| Formula | Symmetry | Case | measured | Theory | Remark | Result |
|---|---|---|---|---|---|---|
| MgCdZn2 | Cmmm | - | - | PBEsol | doubtful | average electron speed at the Fermi level 11.24 10⁵ m/s |
| YScN2 | No. 59 | -0.75% biaxial strain in the (001) plane | - | r2SCAN | - | atomic volume 12.9 Å3/atom |
| TaNi2B4 | No. 71 | - | - | HSE06 | - | lowest zone-centre optic mode frequency (negative when imaginary) 134.3 cm-1 |
| Sr2Fe2OS2Cl2 | No. 139 | - | - | MACE-MPA-0 (machine-learned potential) | - | elastic tensor component C44 11.33 GPa; Poisson's ratio (Voigt–Reuss–Hill average) 0.372 |
| CsCl-type VRu | - | +2% biaxial strain in the (110) plane | unstrained VRu (Pm-3m): volume 13.50 Å³/atom (diffraction) | PET-OMat-S (machine-learned potential) | - | atomic volume 13.8 Å3/atom |
| Ti3Pd3GeSi2 | No. 189 | - | - | MS2 | doubtful: it includes the strain energy of another functional's geometry | E_f -0.76 eV/atom |
| Nb4GePN2 | P-6m2 | - | - | HISS | - | atomic volume 13.4 Å3/atom |
| Ge3S2Se | No. 71 | - | - | PBEsol | - | atomic volume 19.9 Å3/atom |
| TiAgCu | No. 107 | on the lattice of ZrAgCu | - | PBEsol | - | density of states N(E) averaged over approximately EF ± 0.2 eV 0.637 states/eV per atom; average electron speed at the Fermi level 2.445 10⁵ m/s; spin polarisation near the Fermi level 15.78 %; maximum spin magnetic moment on a single atom 0.374 Bohr magnetons; unscreened plasma energy averaged over polarisation directions 2.754 eV; Drude ħω_p (ab-plane component) 2.976 eV |
| B2 IrAl | Pm-3m | -2.25% uniaxial strain along [001] | - | HSE06 | - | density of states N(E) averaged over approximately EF ± 0.2 eV 0.155 states/eV per atom; average electron speed at the Fermi level 4.367 10⁵ m/s; E_strained − E_unstrained 8.373 meV atom⁻¹; uniaxial stress (tension positive) -8.894 GPa |
| BaGaAlSe4 | P4/nbm | - | - | HSE06 | - | calculated VBM–CBM gap 2.86 eV |
| TiNbMoCu5 | No. 123 | - | - | PET-OMat-S (machine-learned potential) | - | atomic volume 13.7 Å3/atom |
| ordered CdS0.5Se0.25Te0.25 | No. 121 | - | - | r2SCAN | - | electron effective mass 0.12 m0 |
| Ir (iridium) | No. 63 | - | Ir (phase not stated): density 22560 kg/m³ (150 K) | r2SCAN | - | a-axis lattice constant 2.731 Å; lattice parameter b 4.723 Å; c lattice constant 4.423 Å; ρ_calc 22.38 g/cm^3; average nearest-neighbor distance 2.714 Å; mean separation ⟨d⟩ between iridium and its 12 closest neighbors 2.722 Å |
| YRhSi | No. 129 | - | - | SCAN+rVV10 | - | density of states N(E) averaged over approximately EF ± 0.4 eV 0.576 states/eV per atom |
| V3Mo2Ru | No. 123 | - | - | MS0 | - | E_f -0.28 eV/atom |
| Ge3Si | R3m | +2% biaxial strain in the (0001) plane, other dimensions held | - | HSE06 | - | calculated direct band gap 0.691 eV; E_strained − E_unstrained 10.74 meV atom⁻¹; ⟨σ∥⟩ (tension positive) 3.851 GPa |
| SrCaCd | No. 129 | - | - | PET-MAD-S 1.6 (machine-learned potential) | - | E_f -0.23 eV/atom |
| Rb2Cu2HfS4 | No. 21 | +3% uniaxial strain along [001] | - | AM05 | - | atomic volume 24.0 Å3/atom |
| wurtzite beryllium telluride | - | +2.4% biaxial strain in the (0001) plane | unstrained BeTe (zincblende, F-43m): hole mobility 20 cm²/(V s) (298 K) | PBEsol on HSE06 bands+SOC | doubtful | electron mobility (directional average, 300 K) 193.8 cm2/V·s; electron mobility μn (avg. in strained plane, T = 300 K) 252.2 cm2/V·s; μn (300 K, normal to strain plane) 77.00 cm2/V·s; μp at room temperature (isotropic average) 332.5 cm2/V·s; mean in-plane hole mobility at room temperature (plane of strain) 325.1 cm2/V·s; μh,⊥ (⊥ to strained plane, T = 300 K) 347.2 cm2/V·s |
| ordered InP0.5Sb0.5 | No. 12 | - | - | PET-OMat-S (machine-learned potential) | - | E_f 0.02 eV/atom |
| Mg2SnPbS2Se2 | No. 8 | -1% uniaxial strain along [001] | - | r2SCAN | - | a-axis lattice constant 13.94 Å; lattice parameter b 3.970 Å; c lattice constant 6.723 Å; ρ_calc 5.368 g/cm^3; average nearest-neighbor distance 2.670 Å; d_min(Pb–first shell) 2.925 Å |
| ScIn2Al | No. 123 | - | - | vdW-DF2 | - | atomic volume 23.2 Å3/atom |
| Ca2NF | I41/amd | - | - | SCAN | doubtful: it includes the strain energy of another functional's geometry | E_f -2.30 eV/atom |